Computed values

Q: What does r2SCAN0 give for SnZrS$_4$ in Pmn2$_1$, No. 31?
A: The computed max. energy gap near E$_F$ is 1.799 eV and the computed HOMO-LUMO energy gap ΔE$_{HL}$ is 1.799 eV.

Q: What does evGW0@r2SCAN give for a P dopant on an In site ($\mathrm{P_{In}}$) in wolframite-type indium vanadate in P2/c, No. 13 (1/4 substitution)?
A: The computed max. energy gap near E$_F$ is 2.453 eV and the computed HOMO-LUMO energy gap ΔE$_{HL}$ is 1.707 eV.

Q: What does MN15 give for F substituting for O in BaTlO6I in P312 (1 in 18)?
A: The computed max. energy gap near E$_F$ is 3.138 eV, the computed HOMO-LUMO energy gap ΔE$_{HL}$ is 3.138 eV, the net spin magnetisation per cell is 1 μB and the largest local spin magnetic moment μ$_{spin}$ is 0.229 μB.

Q: What does RS-DDH give for a neutral Cd-site vacancy ($\mathrm{V_{Cd}}$) (site 1 of 2) in Zn$_3$HgCd$_2$S$_6$ in P3m1, No. 156 (36-atom simulation cell) (remark: doubtful: a hybrid seldom loses a moment, so this one has probably kept a false state from its start)?
A: The computed max. energy gap near E$_F$ is 1.236 eV, the computed HOMO-LUMO energy gap ΔE$_{HL}$ is 0.000 eV, the net spin magnetisation per cell is 0.000 μB and the largest local spin magnetic moment μ$_{spin}$ is 0.031 μB.

Q: What does HSE06+D3(BJ) give for a neutral Cu interstitial ($\mathrm{Cu_{i}}$) in HfSTe in P2$_1$/m, No. 11 (24-atom simulation cell)?
A: The computed max. energy gap near E$_F$ is 0.207 eV and the computed HOMO-LUMO energy gap ΔE$_{HL}$ is 0.000 eV.

In the lab, Al2Fe3Si3 (P-1) shows a band gap of 0.18 eV (polycrystal, Arrhenius plot of resistivity).
Task: estimate the HSE06 result for Al$_2$Fe$_3$Si$_3$ in P$\bar{1}$, No. 2.
Answer: computed max. energy gap near E$_F$ 0.991 eV and computed HOMO-LUMO energy gap ΔE$_{HL}$ 0.991 eV

Q: What does r2SCAN+rVV10+SOC give for a vanadium dopant on a Te site in PbGeTeO$_6$ in P312, No. 149 (1/6 substitution)?
A: The computed max. energy gap near E$_F$ is 1.467 eV and the computed HOMO-LUMO energy gap ΔE$_{HL}$ is 0.000 eV.

Q: What does HSE06 give for a neutral O-site vacancy ($\mathrm{V_{O}}$) (site 2 of 3) in NbLi$_5$O$_5$ in C2/c, No. 15 (44-atom simulation cell)?
A: The computed max. energy gap near E$_F$ is 3.129 eV and the computed HOMO-LUMO energy gap ΔE$_{HL}$ is 2.229 eV.

Q: What does TASK give for a Se dopant on a Te site ($\mathrm{Se_{Te}}$) in TiAu$_3$NaTe$_4$ in P$\bar{4}$3m, No. 215 (6.25% Se substitution)?
A: The computed max. energy gap near E$_F$ is 1.188 eV and the computed HOMO-LUMO energy gap ΔE$_{HL}$ is 1.188 eV.

Q: What does PBEsol give for a Te dopant on a Sb site ($\mathrm{Te_{Sb}}$) (site 1 of 2) in B$_5$P$_2$AsSb$_2$ in Imm2, No. 44 (1/10 substitution)?
A: The computed max. energy gap near E$_F$ is 0.506 eV and the computed HOMO-LUMO energy gap ΔE$_{HL}$ is 0.000 eV.

Q: What does HSE06 give for a S dopant on a P site ($\mathrm{S_{P}}$) (site 4 of 8) in ordered Ga$_{0.625}$Al$_{0.375}$P in Cm, No. 8 (1/16 substitution)?
A: The computed max. energy gap near E$_F$ is 1.926 eV and the computed HOMO-LUMO energy gap ΔE$_{HL}$ is 0.000 eV.

Q: What does SCAN0 give for a neutral Hg-on-Zn antisite ($\mathrm{Hg_{Zn}}$) (site 2 of 5) in ordered Hg$_{0.375}$Zn$_{0.625}$S$_{0.5}$Se$_{0.5}$ in Pm, No. 6 (32-atom simulation cell)?
A: The computed max. energy gap near E$_F$ is 2.061 eV and the computed HOMO-LUMO energy gap ΔE$_{HL}$ is 2.061 eV.

Q: What does r2SCAN give for a P dopant on a Sb site ($\mathrm{P_{Sb}}$) in Bi$_2$KSbO$_6$ in R3, No. 146 (1/4 substitution) (remark: doubtful: the cells may differ in a second way, such as a distortion that only some of them made, so their differences needn't come from the stated change)?
A: The computed max. energy gap near E$_F$ is 3.175 eV and the computed HOMO-LUMO energy gap ΔE$_{HL}$ is 3.175 eV.

Q: What does DD-RSH-CAM give for HfPbSc$_2$O$_6$ in R3, No. 146?
A: The computed max. energy gap near E$_F$ is 5.022 eV and the computed HOMO-LUMO energy gap ΔE$_{HL}$ is 5.022 eV.

Task: estimate the HSE06 result for a Ga dopant on a Zn site ($\mathrm{Ga_{Zn}}$) (site 1 of 3) in Zn$_5$Mg$_2$O$_7$ in C2/m, No. 12 (1/15 substitution).
Answer: computed max. energy gap near E$_F$ 2.999 eV and computed HOMO-LUMO energy gap ΔE$_{HL}$ 0.000 eV

Measurements on undoped AgGaS2 (I-42d) find a band gap of 2.64 eV (300 K, direct, absorption).
Q: What does SOGGA11 give for a Te dopant on an Ag site ($\mathrm{Te_{Ag}}$) in chalcopyrite silver gallium sulfide in I$\bar{4}$2d, No. 122 (25% Te substitution) (remark: doubtful: the moment doesn't fit the electron count, so bands are partly filled on this k-mesh)?
A: The computed max. energy gap near E$_F$ is 0.895 eV and the computed HOMO-LUMO energy gap ΔE$_{HL}$ is 0.000 eV.

Q: What does PBEsol give for an I dopant on a Te site ($\mathrm{I_{Te}}$) (site 1 of 3) in Ca$_6$SeTe$_5$ in C2/m, No. 12 (1/20 substitution)?
A: The computed max. energy gap near E$_F$ is 1.435 eV and the computed HOMO-LUMO energy gap ΔE$_{HL}$ is 0.000 eV.

Task: estimate the DD-RSH-CAM result for a neutral S vacancy (next to 2 Cd and 4 Mg) in Mg2Cd2S3Se in Cmmm (32-atom cell).
Answer: computed max. energy gap near E$_F$ 1.742 eV and computed HOMO-LUMO energy gap ΔE$_{HL}$ 1.742 eV

Q: What does HSE06 give for a neutral Te vacancy (site 2 of 3) in MgCd3SeTe3 in R3m (32-atom cell)?
A: The computed max. energy gap near E$_F$ is 1.722 eV and the computed HOMO-LUMO energy gap ΔE$_{HL}$ is 1.722 eV.

When undoped Lu2Si2O7 (C2/m) is measured, the optical gap is 7.15 eV (10 K, exciton peak in synchrotron VUV luminescence excitation).
Task: estimate the DD-r2SCANH result for a Ta dopant on a Lu site ($\mathrm{Ta_{Lu}}$) in β-lutetium pyrosilicate (25% Ta substitution).
Answer: computed max. energy gap near E$_F$ 4.427 eV, computed HOMO-LUMO energy gap ΔE$_{HL}$ 3.362 eV, net spin magnetisation per cell 2 μB and largest local spin magnetic moment μ$_{spin}$ 1.091 μB

Task: estimate the PBEsol result for As substituting for Sb in SrBeSbH in P3m1 (1 in 9).
Answer: computed max. energy gap near E$_F$ 1.393 eV and computed HOMO-LUMO energy gap ΔE$_{HL}$ 1.393 eV

In experiments on Zn2TiO4 (Fd-3m), the optical gap is 3.44 eV (cubic inverse spinel, direct Tauc plot, phase assigned within multiphase powder, diffuse reflectance Tauc plot).
Q: What does DD-PBE0 give for Zn2TiO4 in Fd-3m?
A: The computed max. energy gap near E$_F$ is 5.576 eV and the computed HOMO-LUMO energy gap ΔE$_{HL}$ is 5.576 eV.

Q: What does HLE17 give for a neutral Ga-on-In antisite ($\mathrm{Ga_{In}}$) (site 1 of 2) in Al$_3$GaIn$_2$Sb$_6$ in Pm, No. 6 (24-atom simulation cell)?
A: The computed max. energy gap near E$_F$ is 0.349 eV and the computed HOMO-LUMO energy gap ΔE$_{HL}$ is 0.349 eV.

Task: estimate the DD-r2SCANH result for In$_2$YKCl$_6$ in R3, No. 146.
Answer: computed max. energy gap near E$_F$ 5.737 eV and computed HOMO-LUMO energy gap ΔE$_{HL}$ 5.737 eV